{"compound": "NbSe2F", "space_group": "Amm2", "method": "LAK", "remark": "doubtful: the gap is so narrow that the bands may be crossed or inverted", "theoretical lowest direct bandgap [eV]": 0.039}
{"compound": "HgF2", "space_group": "Fm-3m, #225", "system": "on the lattice of CdF2", "method": "PBE", "theoretical lowest direct bandgap [eV]": 0.819}
{"compound": "BiSbSe2Te", "space_group": "R3m, #160", "experiment": "BiSbSe2Te (alloy, R-3m): band gap = 0.16 eV (300 K, onset of infrared transmittance)", "method": "LDA", "theoretical lowest direct bandgap [eV]": 0.218}
{"compound": "Zn2CdMgTe4", "space_group": "Cm, #8", "system": "+1.5% biaxial strain in the (001) plane, other dimensions held", "method": "HSE06@PBE", "theoretical lowest direct bandgap [eV]": 1.876}
{"compound": "orthorhombic tridymite (SiO2)", "space_group": "C2221, #20", "system": "-1.2% biaxial strain in the (001) plane", "experiment": "unstrained SiO2 (P42/mnm): optical gap = 8.75 eV (single crystal, 290 K, optical absorption threshold)", "method": "HSE06@PBE", "theoretical lowest direct bandgap [eV]": 7.407}
{"compound": "AlB3N2P2", "space_group": "P3m1", "method": "rev-vdW-DF2", "remark": "doubtful: the gap is so narrow that the bands may be crossed or inverted", "theoretical lowest direct bandgap [eV]": 0.097}
{"compound": "rock-salt CaSe", "space_group": "Fm-3m", "experiment": "smallest direct gap = 4.9 eV (NaCl type, single crystal, 2 K, direct gap at X point)", "method": "revPBE+D3(BJ)", "theoretical lowest direct bandgap [eV]": 3.182}
{"compound": "Pb4SnS4Te", "space_group": "R3m", "method": "HSE03", "theoretical lowest direct bandgap [eV]": 0.493}